crystal & symmetry & case & experiment & method & remark & result \\
\hline
lanthanum yttrium scandium oxide (La$_2$YScO$_6$) & P3m1, #156 & - & - & DFT (r2SCAN) & - & hole effective mass m$_h$* harmonically averaged over directions 2.888 m_e \\
lutetium cadmium selenide (Lu$_2$CdSe$_4$) & Fd$\bar{3}$m, #227 & - & - & DFT (PBEsol) & - & E$_f$ -1.47 eV atom⁻¹ \\
tantalum telluride (TaTe$_2$) & - & free-standing 2D crystal & - & DFT (r2SCAN) & - & density of states within about 0.2 eV of the Fermi energy 0.884 states/eV per atom; average in-plane Young's modulus Y$_{2D}$ 71.37 N/m \\
GaBNP & P3m1 & - & - & MACE-MPA-0 (machine-learned potential) & - & mean atomic volume 12.2 Å^3/atom \\
Fe$_2$SeTe & C222, #21 & - & - & DFT (PBEsol) & - & crystallographic density D$_x$ 6.092 g/cc; nearest-neighbor distance averaged over all atoms 2.372 Å; lattice parameter a 5.619 Å; lattice parameter b 5.773 Å; c 5.348 Å; average distance from the Fe site to its 4 nearest neighbors 2.422 Å \\
La$_2$Bi intermetallic & I4/mmm, #139 & - & - & BLYP & - & density of states within about 0.2 eV of the Fermi energy 1.375 states/eV per atom \\
L21 CrFe$_2$Al & - & - & - & DFT (PBE) & doubtful: the cell isn't fully relaxed & density of states within about 0.2 eV of the Fermi energy 0.927 states/eV per atom; average electron speed at the Fermi level 1.261 10⁵ m/s; spin polarisation near the Fermi level 89.19 %; maximum local spin moment 1.068 μ_B \\
nickel aluminum silicide (Ni$_7$Al$_2$Si$_2$) & P$\bar{6}$m2, #187 & - & - & DFT (PBEsol) & - & E$_f$ -0.53 eV atom⁻¹ \\
strontium palladium oxide (Sr$_2$PdO$_3$) & Immm, #71 & +3.6% equibiaxial strain in (001) & - & DFT (PBE) & - & wavenumber of the lowest-lying optical phonon at the Brillouin zone centre (negative if imaginary) -63.15 1/cm \\
cubic Ag$_2$O & - & +2.4% shear, axes [001] and [110] & - & DFT (PBEsol) & - & wavenumber of the lowest-lying optical phonon at the Brillouin zone centre (negative if imaginary) 41.96 1/cm \\
barium strontium ruthenium oxide (BaSrRuO$_4$) & I4mm, #107 & +2% equibiaxial strain in (001) & - & PET-MAD-S 1.6 (machine-learned potential) & - & mean atomic volume 14.7 Å^3/atom \\
cadmium tin oxide (CdSnO$_3$) & Pnma, #62 & - & band gap 3.0 eV (powder) & DFT (LDA) & - & theoretical lowest direct band-gap energy E$_{dir}$ 0.919 eV \\